Calculations on GeO₂ (space group Pna2₁, No. 33) (uniaxial [100] strain of -0.5%) with PBEsol yield a lowest optical phonon at the zone centre (negative if imaginary) of 84.65 cm⁻¹, a mean electronic relative permittivity of 2.889 and a long-wavelength refractive index (mean over directions) of 1.700. In experiments on unstrained GeO2 (P42/mnm), the electronic permittivity is 4.1 (in the basal plane). In experiments on unstrained GeO2 (amorphous), the refractive index is 1.607 (at 589 nm).
Calculations on Ag₃Pt (space group Pm3̄m, No. 221) (uniaxial [111] strain of +2%) with HSEsol yield a computed band gap of 0.00 eV.
With rigid-ion Morse (force field), we obtain for Ti₂CaO₅ (space group C2, No. 5) (remark: without LO-TO splitting) a highest zone-center phonon frequency of 842 cm⁻¹.
With r2SCAN, we obtain for InAl3SbAs3 (space group P3m1) (+3% biaxial strain in the (10-10) plane) an energy relative to the unstrained cell of 18.72 meV/atom and a mean in-plane stress, positive in tension of 3.738 GPa.
With PBEsol, we obtain for SnCs₂Cl₄I₂ (space group I4/mmm, No. 139) a mean electron effective mass of 0.38 electron masses.
Calculations on TlSiS₃ (space group P3̄1m, No. 162) (+1.5% biaxial strain parallel to (0001), zero out-of-plane strain) with vdW-DF3-opt1 yield an energy relative to the unstrained cell of 3.563 meV/atom and a mean in-plane stress, positive in tension of 1.782 GPa.
Calculations on MgCaSrAs₂ (space group Cmc2₁, No. 36) with r2SCAN yield a static dielectric constant of 15.2.
With PBEsol, we obtain for AuKS₂ (space group Pmmm, No. 47) (remark: doubtful) a mean electronic relative permittivity of 6.313, a mean lattice thermal conductivity at 300 K of 2.367 W/(m K), a mean lattice thermal conductivity at 300 K with a single isotope of each element of 2.389 W/(m K) and a long-wavelength refractive index (mean over directions) of 2.513.